Calculated properties

- orthorhombic ZrCoSi2 (Pmn2_1): r2SCAN+rVV10 density of states within about 0.2 eV of the Fermi level 0.419 states/eV per atom
- orthorhombic ordered WGe0.25Si1.75 (Amm2), at 4 GPa: DFT-PBEsol volume 13.3 Å³ per atom
- monoclinic Mg2NiZn7O10 (Cm): PBE+U largest spin moment on one atom 1.810 μB
- monoclinic ordered CeCl1.5Br1.5 (Pm), -1.2% uniaxial strain along [010]: DFT-PBE magnetic moment 0.25 μB per atom
- hexagonal BiCu (P6_3/mmc): DFT (LDA) theoretical band gap 0.00 eV; vs measured: band gap 0 eV (NiAs type, a metal, no gap)
- triclinic ordered Mg0.25Cd0.5Zn0.25Se (P1): DFT-PBEsol electron effective mass 0.09 electron masses
- trigonal HfTaSSe3 (P3m1): r2SCAN+rVV10 density of states within about 0.4 eV of the Fermi level 0.316 states/eV per atom
- orthorhombic CoFe (Imma): DFT-PBEsol density of states within about 0.4 eV of the Fermi level 1.405 states/eV per atom, spin polarisation near the Fermi level -10.63 %, largest spin moment on one atom 2.244 μB, energy relative to the R-3m order -6.500 meV/atom; vs measured: CoFe (Pm-3m): ordered moment 2.9 μB (for Fe)
- AlB2-type NbB2 (P6/mmm), +0.5% uniaxial strain along [1-100]: WC density of states within about 0.2 eV of the Fermi level 0.341 states/eV per atom, mean Fermi velocity 8.133 10⁵ m/s
- LiCu3O8 (Amm2): DFT-PBE density 3.901 g/cm³, mean distance to the nearest neighbour 1.772 Å, lattice constant a 7.650 Å, lattice constant b 3.079 Å, lattice constant c 11.77 Å, mean distance from the Li site to its 6 nearest neighbours 2.155 Å
- rock-salt GeS (Fm-3m): revPBE volume 20.4 Å³ per atom; vs measured: GeS (Pnma): volume 20.48 Å³/atom (diffraction)
- AuIn4 (Ccce), +2% biaxial strain in the (010) plane: DFT-r2SCAN volume 25.3 Å³ per atom